Calculated properties

Al₂PAs (space group No. 160); r2SCAN; ΔHf: -0.68 eV per atom
Sr₂Au₃Si (space group No. 25); PBEsol (remark: without LO-TO splitting); highest Γ-point phonon frequency: 311 cm^-1
In₃Al₂N₄Sb (space group No. 44); HSE06; ΔHf: -0.23 eV per atom
CrNi₂ (space group No. 63); r2SCAN; DOS within ~0.2 eV of EF: 0.749 states/eV per atom
γ-Mg₂GeO₄, -3% uniaxial deformation along [001]; vdW-DF2; lowest zone-centre optic mode frequency (negative when imaginary): 190.9 cm^-1
cubic ZrC; PBEsol; ν (Hill average): 0.210; longitudinal sound speed in the polycrystalline material: 8.308 km/s; aggregate shear-wave velocity VS: 5.035 km/s; θD^el: 709.3 K; vs experimental value: Poisson's ratio 0.196, longitudinal speed of sound 8.24 km/s (298 K), Debye temperature 699 K (experimental value quoted from Chang)
PdSi (space group Cmcm); optB88-vdW; ΔHf: -0.30 eV per atom; vs experimental value: PdSi (Pnma): formation enthalpy -57.7 kJ/mol (298 K)
K₂CaH₃F (space group No. 71); PET-MAD-S 1.6 (machine-learned potential); bulk modulus: 24 GPa